orthorhombic InAu3O2 in Pmma, no. 51 | DFT (r2SCAN) (remark: doubtful: the average over energy may be far from the value at the Fermi level itself, and can even change the other way) | near-Fermi-level density of states (DOS, window half-width ≈ 0.4 eV) 0.157 states/eV per atom
CaCdCl4, free-standing 2D crystal | PBE+D3(BJ) | VBM depth below vacuum 8.3 eV
B2 FeRh in Pm-3m | DFT (r2SCAN) | volume per atom 13 Å³/atom [lab value: volume 13.41 Å³/atom (diffraction)]
hexagonal VNb5N6 in P-6m2, no. 187, biaxially strained by +2% in the (11-20) plane | PET-OMAD-S (machine-learned potential) | volume per atom 10 Å³/atom
rhombohedral Sb in R-3m, +2% biaxial strain in the (0001) plane, other dimensions held | DFT (PBEsol) | wavenumber of the lowest-lying optical phonon at the Brillouin zone centre (negative if imaginary) 84.24 cm^-1
monoclinic lanthanum scandate (LaScO3) in C2/m, no. 12, at a pressure of 3 GPa | CHGNet 0.3.0 (machine-learned potential) | volume per atom 14 Å³/atom [lab value: LaScO3 (Pnma) at ambient pressure: volume 13.31 Å³/atom (diffraction)]
LiCuBr2, sheet, +1% uniaxial strain in its plane, at right angles to a shortest lattice vector | DFT (PBE) | average nearest-neighbor distance 2.522 Å | thickness t measured between outermost atomic centres 2.775 Å | minimum first-shell coordination distance d_min of Cu 2.522 Å | longest Cu–X distance (X = first-shell neighbor) 2.526 Å | in-plane strain perpendicular to the loading direction -0.039 %
rhombohedral GaB3SbAs3 in R3m, no. 160 | PET-OMat-S (machine-learned potential) | wavenumber of the lowest-lying optical phonon at the Brillouin zone centre (negative if imaginary) 111.8 cm^-1
orthorhombic MgZn3O4 in Amm2, no. 38 | DFT-LDA (remark: doubtful: it includes the strain energy of another functional's geometry) | formation energy per atom -2.0 eV/atom
rhombohedral MnSnSe3 in R3, no. 146, uniaxially strained by -1% along [0001] | MACE-MPA-0 (machine-learned potential) | energy difference ΔE with respect to the unstrained lattice 0.361 meV atom⁻¹ | uniaxial stress (+ tensile, − compressive) -0.480 GPa
rhombohedral NaF2H in R-3m, no. 166 | DFT (PBE) | formation energy per atom -2.3 eV/atom [lab value: formation enthalpy -920.27 kJ/mol (298 K)]
1T-Li2MnO2 | rigid-ion Morse (force field) | volume per atom 9 Å³/atom [lab value: volume 9.38 Å³/atom (diffraction)]
cubic SrNbO3, biaxially strained by +1.2% in the (001) plane | PET-OMat-S (machine-learned potential) | energy difference ΔE with respect to the unstrained lattice 4.083 meV atom⁻¹ | avg. in-plane stress (+ = tension) 3.966 GPa
trigonal TaAsI in P3m1, no. 156 | PBE+D3(BJ) | unit-cell parameter a 3.587 Å | unit-cell parameter c 6.296 Å | crystal density 9.061 g/cc | average nearest-neighbor distance 2.676 Å
monoclinic Sc3In2Al3N8 in Cm, no. 8 | DFT (r2SCAN) | formation energy per atom -1.2 eV/atom
cubic Sr2TiNbO6 in Fm-3m, no. 225, uniaxially strained by +0.5% along [110] | PET-MAD-S 1.6 (machine-learned potential) | volume per atom 13 Å³/atom
rhombohedral zinc metastannate (ZnSnO3) in R32, no. 155 | MACE-MPA-0 (machine-learned potential) | bulk modulus B 157 GPa
orthorhombic ScVNb2O8 in C222, no. 21 | DFT (r2SCAN) | crystal density 4.465 g/cc | average nearest-neighbor distance 1.989 Å | unit-cell parameter a 5.568 Å | cell length b 9.881 Å | unit-cell parameter c 5.539 Å | mean V-site bond distance (CN = 6) 2.019 Å
orthorhombic SnGeSi2O8 in Immm, no. 71 | CHGNet 0.3.0 (machine-learned potential) | volume per atom 10 Å³/atom
trigonal In2PSb in P3m1, no. 156, (0001) biaxial strain, ε∥ = +1%, ε⊥ = 0 | DFT-LDA | average nearest-neighbor distance 2.615 Å | minimum first-shell coordination distance d_min of Sb 2.745 Å | longest Sb–X distance (X = first-shell neighbor) 2.810 Å
orthorhombic MnFeCo2Ni4 in Pmm2, no. 25, shear strain of +3% between the [010] and [001] directions | MEAM (force field) | energy difference ΔE with respect to the unstrained lattice 2.886 meV atom⁻¹ | shearing stress (τ) 2.738 GPa
MgCu3O4 in Cm, at 5 GPa | DFT (PBEsol) | volume per atom 11 Å³/atom
tetragonal hafnium germanate (HfGeO4) in P-421m, no. 113, biaxially strained by +1.2% in the (001) plane | revTPSS | electron effective mass m* 0.37 m_e
tetragonal PbTiO3 in P4mm, -0.8% biaxial strain in the (001) plane | revTPSS | energy difference ΔE with respect to the unstrained lattice 1.604 meV atom⁻¹ | avg. in-plane stress (+ = tension) -2.277 GPa
tetragonal YGe2NbO8 in I-4, no. 82 | DFT (PBE) | volume per atom 11 Å³/atom
trigonal Co2NiSi6 in P-3m1, no. 164, at a pressure of 16 GPa | DFT (r2SCAN) | volume per atom 12 Å³/atom
tetragonal AlGa2P3 in I-4m2, no. 119 | DFT (r2SCAN) (remark: doubtful) | electron effective mass m* 0.36 m_e
monoclinic CuZr in Cm, no. 8, biaxially strained by +2% in the (100) plane | EAM (force field) (remark: doubtful: it relaxed to a cell whose proportions differ from the given one's by over 8%) | energy difference ΔE with respect to the unstrained lattice 7.225 meV atom⁻¹ | avg. in-plane stress (+ = tension) 3.243 GPa
fcc titanium | SCAN | bulk modulus B 125 GPa [lab value: Ti (hcp, P63/mmc): bulk modulus 110 GPa]
hexagonal Rb3K3NiO4 in P63mc, no. 186 | PBE+U | unit-cell parameter a 8.902 Å | unit-cell parameter c 6.671 Å
VMoO5 in I4mm | PET-OMat-S (machine-learned potential) | volume per atom 17 Å³/atom [lab value: VMoO5 (P4/n): volume 13.30 Å³/atom (diffraction)]
Ga2MnGeTe5 in P3m1 | DFT (PBEsol) | magnetic moment per atom 0.4 μ_B/atom